First-principles data

We ran DFT (PBEsol) on Fr<sub>2</sub>VOF<sub>5</sub> [I4mm, tetragonal] and found that its volume is 21 Å³/atom.
We ran DFT (PBEsol) on UO3 [P212121] and found that its volume is 13 Å³/atom. Experimentally, UO3 (Pm-3m) has a volume of 17.82 Å³/atom (diffraction).
We ran DFT-LDA on MgBeHg<sub>4</sub>S<sub>6</sub> [Cm, monoclinic] and found that its volume is 22 Å³/atom.
We ran MACE-MPA-0 (machine-learned potential) on ordered Cd<sub>0.125</sub>Hg<sub>0.125</sub>Zn<sub>0.75</sub>Te [Cm, monoclinic] and found that its volume is 32 Å³/atom.
When FeB-type HfSi [Pnma] is calculated with SevenNet-l3i5 (machine-learned potential), the volume is 17 Å³/atom. Measurements on HfSi (Pnma) find a volume of 16.97 Å³/atom (diffraction).
We ran MACE-MPA-0 (machine-learned potential) on Ni<sub>4</sub>CuAl<sub>5</sub> [P4/mmm, tetragonal] and found that its volume is 12 Å³/atom.
We ran r2SCAN meta-GGA on Ti<sub>3</sub>Cu<sub>2</sub>AgS<sub>8</sub> [R-3m, rhombohedral] and found that its volume is 18 Å³/atom.
When ScHfAg [Pnma, orthorhombic] is calculated with DFT (PBEsol), the volume is 20 Å³/atom.
We ran PET-MAD-S 1.6 (machine-learned potential) on KRbNaIrBr<sub>6</sub> [Cm, monoclinic] and found that its volume is 33 Å³/atom.
We ran WC on SrNiCu<sub>2</sub> [R-3m, rhombohedral] and found that its volume is 19 Å³/atom.
When YCu<sub>3</sub>Ga<sub>2</sub> [P6<sub>3</sub>/mmc, hexagonal] is calculated with r2SCAN meta-GGA, the volume is 16 Å³/atom.
We ran DFT (PBEsol) on LaTaN<sub>2</sub>O [P2<sub>1</sub>/m, monoclinic] and found that its volume is 17 Å³/atom.
We ran DFT (PBEsol) on Sc4PTeS2 [Imma] and found that its volume is 20 Å³/atom.
We ran HSE06 hybrid DFT on Li<sub>4</sub>SrBi<sub>2</sub> [R-3m, rhombohedral] and found that its volume is 24 Å³/atom.
We ran AM05 on Y3IrCuNiAl3 [P-6] and found that its volume is 18 Å³/atom.
We ran HSE06+D3(BJ) on NbSn2Se5S [Cm] and found that its volume is 24 Å³/atom.
When ordered Zn<sub>2</sub>MgIn<sub>0.5</sub>Ga<sub>0.5</sub> [P-1, triclinic] is calculated with DFT (PBEsol) (remark: doubtful: it relaxed to a cell whose proportions differ from the given one's by over 8%), the volume is 18 Å³/atom.
When scandium orthotantalate [Cmmm, orthorhombic] is calculated with DFT (PBEsol), the volume is 12 Å³/atom.
When CdBe<sub>2</sub>Se<sub>3</sub> [Cc, monoclinic] is calculated with PET-OMAD-S (machine-learned potential), the volume is 20 Å³/atom.
When Y2LuAu5 [Amm2] is calculated with OFR2, the volume is 21 Å³/atom.
We ran DFT (PBEsol) on SnAu [Pm-3m, cubic] and found that its volume is 21 Å³/atom. Experimentally, SnAu (P63/mmc) has a volume of 22.35 Å³/atom (diffraction).
When Pd<sub>8</sub>CuSi<sub>2</sub> [Immm, orthorhombic] is calculated with DFT (PBEsol), the volume is 14 Å³/atom.
When ZrNiGe [P6<sub>3</sub>mc, hexagonal] is calculated with r2SCAN+rVV10, the volume is 16 Å³/atom.
We ran OFR2 on Rb<sub>2</sub>SnBr<sub>2</sub>Cl<sub>4</sub> [I4/mmm, tetragonal] and found that its volume is 29 Å³/atom.